1. CsGaF₄ (space group I4̄m2, #119): PET-MAD-S 1.6 (machine-learned potential) (remark: without LO-TO splitting) top optical phonon 624 cm-1
2. Zn2SeS (space group P-4m2), -1% biaxial strain in the (001) plane: PBE+D3(BJ) lowest optical phonon at the zone centre (negative if imaginary) 74.18 cm⁻¹
3. L10 CoPt (space group P4/mmm, #123): MEAM (force field) energy relative to the CuPt type structure -52.50 meV/atom
4. calcite-type GaBO₃ (space group R3̄c, #167): RPBE volume 9 Å³/atom; vs measured: volume 8.53 Å³/atom (100 K, diffraction)
5. Ti₂TaVSi₄ (space group Pmm2, #25), +0.5% biaxial strain in the (001) plane: SevenNet-0 (machine-learned potential) (remark: doubtful: it relaxed to a cell whose proportions differ from the given one's by over 8%) volume 15 Å³/atom
6. trigonal Te, -1.6% biaxial strain in the (0001) plane: PBE+D3 energy relative to the unstrained cell 2.800 meV/atom, mean in-plane stress, positive in tension -0.733 GPa
7. GaAl2B2As5 (space group Imm2), -2% uniaxial strain along [100]: GGA-PBEsol volume 19 Å³/atom
8. WCrO₆ (space group P4/mmm, #123): PET-OMat-S (machine-learned potential) (remark: without LO-TO splitting) top optical phonon 692 cm-1
9. CuAu-I-type GaSb₀.₅As₀.₅, +1.6% biaxial strain in the (100) plane: r²SCAN lowest optical phonon at the zone centre (negative if imaginary) 74.59 cm⁻¹
10. ordered Sn₀.₆₂₅Si₀.₃₇₅ (space group P4̄3m, #215): GGA-PBEsol (remark: doubtful) lowest optical phonon at the zone centre (negative if imaginary) 49.17 cm⁻¹
11. wurtzite CdS, on the lattice of HgS: WC theoretical band gap 0.9 eV; vs measured: unstrained CdS (P63mc): band gap 2.42 eV
12. W₂MoGe₃Si₃ (space group Cm, #8): GGA-PBE lattice constant a 12.33 Å, lattice constant b 4.648 Å, lattice constant c 4.653 Å, density 9.720 g/cm³, mean distance to the nearest neighbour 2.624 Å, β of the conventional cell 101.0 °
13. CuAl3 (space group Pm-3m): GGA-PBE density 3.952 g/cm³, mean distance to the nearest neighbour 2.779 Å, lattice constant a 3.930 Å, mean distance from the Cu site to its 12 nearest neighbours 2.779 Å
14. AuLiGa (space group F4̄3m, #216): GGA-PBEsol bulk modulus 64 GPa
15. ordered Zr₀.₅Ti₀.₅N (space group P4/mmm, #123), -0.5% uniaxial strain along [001]: PET-OMat-S (machine-learned potential) volume 11 Å³/atom
16. ordered SnS₀.₅Se₁.₅ (space group P3m1, #156): MACE-MPA-0+D3(BJ) (machine-learned potential) bulk modulus 31 GPa
17. WMoS2Te2, sheet, +1% biaxial strain in its plane: GGA-PBEsol (remark: doubtful) electron affinity 4.9 eV
18. K₄BiSbO₅ (space group Amm2, #38): GGA-PBE lattice constant a 6.504 Å, lattice constant b 4.048 Å, lattice constant c 18.98 Å, density 3.770 g/cm³, mean distance to the nearest neighbour 2.283 Å
19. Pb₃ZrTi₂O₉ (space group Cmm2, #35), +2.4% uniaxial strain along [010]: GGA-PBE longest distance from O to its first shell of neighbours 2.115 Å, mean transverse strain -1.797 %
20. WMoSeTe3 (space group P3m1), -0.5% biaxial strain in the (0001) plane: rev-vdW-DF2 lattice constant a 3.460 Å, lattice constant c 13.84 Å, density 8.582 g/cm³, mean distance to the nearest neighbour 2.672 Å, shortest distance from Se to its first shell of neighbours 2.565 Å, longest distance from Se to its first shell of neighbours 2.565 Å
21. Sr₂HfTiO₆ (space group P4/mmm, #123), +1% uniaxial strain along [100], other dimensions held: PBE+U (remark: doubtful) hole mass (harmonic mean over directions) 1.243 m_e
22. Li₂InPb (space group Fm3̄m, #225): revPBE theoretical band gap 0.0 eV
23. B2 MnZn (space group Pm-3m): SevenNet-0 (machine-learned potential) (remark: not the ground state) longitudinal speed of sound in a polycrystal 3.724 km/s, transverse speed of sound in a polycrystal 1.698 km/s, elastic Debye temperature 238.5 K
24. HfNbTi₂O₈ (space group Cmm2, #35), +3% shear strain between [100] and [001]: GGA-PBEsol (remark: doubtful) density of states within about 0.4 eV of the Fermi level 0.346 states/eV per atom, spin polarisation near the Fermi level 37.94 %